Computed values

LiSrSb (Pnma) by LDA => volume per atom 26 Å3/atom [experiment: volume = 27.29 Å³/atom (diffraction)]